{"compound": "InAlS₃", "space_group": "P6₃/mmc", "method": "HSE03", "computed lowest direct bandgap [eV]": 1.791}
{"compound": "Ga2AlBAs4", "space_group": "Pm", "method": "DFT (LDA)", "computed lowest direct bandgap [eV]": 0.175}
{"compound": "ScAlO₃", "space_group": "R3̄", "system": "at 4.5 gigapascals", "method": "hybrid DFT (HSE06)", "computed lowest direct bandgap [eV]": 6.590}
{"compound": "ZrSe₂", "space_group": "I4₁/amd", "measured": "ZrSe2 (P-3m1): smallest direct gap 1.61 eV", "method": "hybrid DFT (HSE06)", "computed lowest direct bandgap [eV]": 0.887}
{"compound": "ordered Ga₀.₅Al₀.₅N", "space_group": "R3m", "method": "PBE0@PBE", "computed lowest direct bandgap [eV]": 4.432}
{"compound": "Mg₃Ti₂O₇", "space_group": "Cmc2₁", "system": "under biaxial strain of +1.2% in the (001) plane", "method": "DFT-PBE", "computed lowest direct bandgap [eV]": 2.933}
{"compound": "Na4TiP2O9", "space_group": "Cmme", "system": "+6.75% shear strain between [010] and [100]", "method": "DFT-PBEsol", "computed lowest direct bandgap [eV]": 2.975}
{"compound": "HfS₂", "space_group": "P6₃mc", "method": "DFT-PBE", "computed lowest direct bandgap [eV]": 1.854}